Calculated properties

Crystal & Space group & Case & Theory & Remark & Result & measured \\
\hline
TaW$_2$MoN$_4$ & Amm2 & - & MS2 & - & formation enthalpy -0.45 eV atom⁻¹ & - \\
HgZn$_3$S$_2$Te$_2$ & P3m1 & biaxially strained by -3% in the (0001) plane & Stillinger-Weber (force field) & - & atomic volume 24.6 Å³/atom & - \\
HfMoWTiO$_8$ & Pm & - & PBEsol & - & density of states N(E) averaged over approximately E$_F$ ± 0.4 eV 0.479 states/eV per atom; spin polarisation of the electronic states near the Fermi level 17.07 %; largest single-site spin moment (m$_{max}$) 1.072 μ_B & - \\
CdZnSe2 & P3m1 & - & MACE-MPA-0 (machine-learned potential) & - & atomic volume 26.9 Å³/atom & - \\
NaSnS$_2$ & Imma & - & PBE & - & density of states N(E) averaged over approximately E$_F$ ± 0.4 eV 0.257 states/eV per atom & - \\
Sn$_2$GeSiO$_8$ & I$\bar{4}$ & - & SevenNet-l3i5+D3(BJ) (machine-learned potential) & - & G$_{VRH}$ 49.90 GPa; VRH Young's modulus 136.9 GPa; c$_{11}$ 329.4 GPa; c$_{12}$ 185.1 GPa; c$_{13}$ 118.2 GPa; c$_{33}$ 196.6 GPa & - \\
TiWO$_5$ & Pmn2$_1$ & biaxially strained by -1% in the (010) plane & PBE & - & E$_{strained}$ − E$_{unstrained}$ 3.006 meV per atom; average of the two in-plane principal stresses (tension taken as positive) -3.597 GPa & - \\
RbBiO3 & Pm-3m & - & PET-OMat-S (machine-learned potential) & - & atomic volume 16.3 Å³/atom & - \\
CdZnSeS & I2$_1$2$_1$2$_1$ & - & revTPSS & - & theoretical energy band gap 1.20 eV & Cd0.5Zn0.5S0.5Se0.5 (wurtzite, P63mc): band gap = 2.45 eV (film, 300 K, optical transmission) \\
Ag$_2$B$_3$ & P6$_3$/mmc & same cell size and shape as Ru$_2$B$_3$ & PBE & - & mean NN distance 1.951 Å; average Ag-site bond length (7 nearest neighbors) 2.235 Å & - \\
Hf$_2$Ti$_3$N$_5$ & R$\bar{3}$m & - & PBE & - & density of states N(E) averaged over approximately E$_F$ ± 0.2 eV 0.392 states/eV per atom & - \\
MgCdNF & P3m1 & - & SevenNet-0 (machine-learned potential) & - & bulk modulus 67 GPa & - \\
Ga$_2$AlAs$_3$ & Imm2 & +0.8% [010] uniaxial strain & HSE06@PBE & - & theoretical lowest direct bandgap 1.317 eV & - \\
Li16Nb2N8O & R-3 & +0.8% biaxial strain in the (0001) plane & PBE & - & out-of-plane strain normal to (0001) -0.639 % & - \\
Zn$_2$PCl & P3m1 & - & PET-OMat-S (machine-learned potential) & without LO-TO splitting & maximum zone-center phonon frequency (no LO-TO splitting) 350 cm^-1 & - \\
In$_2$NSb & P$\bar{4}$m2 & - & LDA & - & atomic volume 22.7 Å³/atom & - \\
KNiFeF$_6$ & C2/c & - & PBE+U & - & largest single-site spin moment (m$_{max}$) 4.420 μ_B & - \\
RuBN$_2$ & P$\bar{6}$m2 & - & rVV10 & - & formation enthalpy 0.62 eV atom⁻¹ & - \\
In$_2$AsP & P$\bar{4}$m2 & - & r2SCAN+D3(BJ)-ATM & - & theoretical lowest direct bandgap 0.590 eV & - \\
Mg4SiGe & P4/mmm & +3% uniaxial strain along [100] & PBE & - & atomic volume 22.1 Å³/atom & - \\
TaPbSe$_2$ & P$\bar{6}$m2 & under 2 GPa & PBEsol & - & relative change in volume ΔV/V$_0$ -2.708 % & - \\
Mo9PtNiCu & P4mm & - & MACE-MPA-0 (machine-learned potential) & - & formation enthalpy 0.06 eV atom⁻¹ & - \\
MnFe$_2$Si & Fm$\bar{3}$m & - & PBE & - & magnetic moment per atom 0.75 μB/atom & saturation moment per atom = 0.525 μB (magnetization) \\
Fe5Pt3Ni2 & P4/mmm & -4.5% biaxial strain in the (100) plane, other dimensions held & revPBE & - & magnetic moment per atom 1.58 μB/atom & - \\